LDA gives the (111) facet of antifluorite dipotassium sulfide (8.3 Å film) a computed energy band gap of 2.1 eV.

r2SCAN predicts that the neutral Ga vacancy (VGa) (site 2 of 2) in Ga2NbSbO8 [Cm, no. 8] (36-atom cell) has a net magnetic moment of the simulation cell (spin only) of 3 Bohr magnetons and a maximum spin magnetic moment on a single atom of 0.827 Bohr magnetons.

LAK gives Fe substituting for Co in CoNi2S4 [I41/amd] (1 in 4) (remark: doubtful) a mean density of states in a window of roughly ±0.4 eV centred on E_F of 0.490 states/eV per atom.

r2SCAN gives Cd6ZnHgSe8 [P1, no. 1] a mean interatomic distance between mercury and its 4 nearest neighbouring atoms of 2.684 Å.

PBE gives MnCoPdNi [Pmm2] a wavenumber of the lowest-lying optical phonon at the Brillouin zone centre (negative if imaginary) of 124.3 cm-1.

HSE06@PBE gives the (110) facet of gallium(III) arsenide (GaAs) (6.1 Å film) a computed energy band gap of 0.9 eV. In experiments on bulk GaAs (ZnS type, F-43m), the band gap is 1.35 eV (298 K).

PBE predicts that SnCSi10 [Cm, no. 8] has a bulk modulus K of 88 GPa.

LDA+U gives MgNiF4 [Cmmm, no. 65] a maximum spin magnetic moment on a single atom of 1.831 Bohr magnetons.

PBEsol gives Mg2HfSiAs4 [I-4, no. 82] a polycrystalline longitudinal elastic wave velocity v_l of 4.176 km/s, a transverse acoustic velocity v_T in polycrystalline form of 1.790 km/s and a Debye temperature from elastic constants of 205.0 K.

r2SCAN predicts that a Nb atom occupying an Al lattice site (NbAl) in Heusler TiAlRu2 (12.5% Nb) (remark: doubtful) has a mean density of states in a window of roughly ±0.4 eV centred on E_F of 0.557 states/eV per atom.

PBE0@PBE gives a (001)-oriented film of germanium oxide (GeO2) (about 11 Å thick, with Se for the outermost O) an ionization potential (IP) of 7.5 eV.

PBE predicts that GaAlAsSb [P3m1, no. 156] has an a-axis length of 4.211 Å, a c lattice constant of 6.951 Å, a density of 4.564 g/cm3, an average nearest-neighbor distance of 2.549 Å and a shortest interatomic distance of 2.512 Å.

HSE06 gives the (11-20) facet of ordered Si0.5Ge0.5 [P3m1, no. 156] (3.9 Å film, hydrogen-capped) a computed energy band gap of 2.9 eV. Experimentally, Si0.5Ge0.5 (alloy, amorphous) has an optical gap of 1.45 eV (film, hydrogenated a-Si,Ge:H, about 50 at.% Ge, glow discharge, Tauc plot).

WC predicts that an O atom occupying a F lattice site (OF) (site 2 of 4) in Mg3NiF8 [P2/m, no. 10] (6.25% O) has a net magnetic moment of the simulation cell (spin only) of 5 Bohr magnetons and a maximum spin magnetic moment on a single atom of 1.779 Bohr magnetons.

revPBE gives neutral antisite Si on the Co sublattice (SiCo) in CaF2-type cobalt disilicide (24-atom cell, Si-rich) (remark: doubtful: it includes the strain energy of another functional's geometry) an E_f of 1.6 eV.

PBEsol gives the (111) facet of fluorite-type Al2Au (10.4 Å film) a computed energy band gap of 0.0 eV. In experiments on bulk Al2Au (Fm-3m), the band gap is 0 eV (a metal, no gap).

r2SCAN predicts that a Zr atom occupying a Ti lattice site (ZrTi) (site 3 of 3) in Ti4Nb3Al9 [P4/mmm, no. 123] (1 in 8) has an a-axis length of 5.651 Å, a c lattice constant of 8.204 Å, an average bond length at the dopant site (12 nearest neighbors) of 2.894 Å and a change in average atomic volume of 1.210 %.

PBE predicts that the neutral Te vacancy (VTe) (next to 2 Lu and 4 Te) in a sheet of LuLaTe6 (32-atom cell) has a thickness d from the bottommost to the topmost atom of 9.375 Å, an avg. 1NN radial relaxation around the defect (+ outward, − inward) of 0.028 Å and a largest displacement magnitude among host-lattice atoms of 0.148 Å.

PBE gives the (010) facet of ordered Ga0.2Al0.8As [Cm, no. 8] (8.0 Å film) an ionization potential (IP) of 5.3 eV.

HSE06@PBE gives the (100) surface of KMgBi [P4/nmm] (4.9 Å film) a computed smallest direct gap of 1.204 eV. As measured, bulk KMgBi (P4/nmm) has a band gap of 0.02 eV (single crystal, 5.2 K, scanning tunnelling spectroscopy).

PBE predicts that neutral F at an interstitial site (F_i) in AgAlSb4O12 [P2/m, no. 10] (36-atom cell, from the pure elements) has an E_f of -0.5 eV.

LDA predicts that Mg2SnSiN4 [I-4, no. 82] (remark: doubtful: it includes the strain energy of another functional's geometry) has a heat of formation of -1.0 eV per atom.

MACE-MPA-0 (machine-learned potential) gives the (100) facet of α-tungsten diphosphide (14.9 Å film) an E_surf of 1.6 J/m^2.

MACE-MPA-0 (machine-learned potential) gives zirconium orthogermanate (ZrGeO4) [I41/a, no. 88] a volume per atom of 11 Å³/atom. Measurements on ZrGeO4 (I41/a) find a volume of 10.41 Å³/atom (diffraction).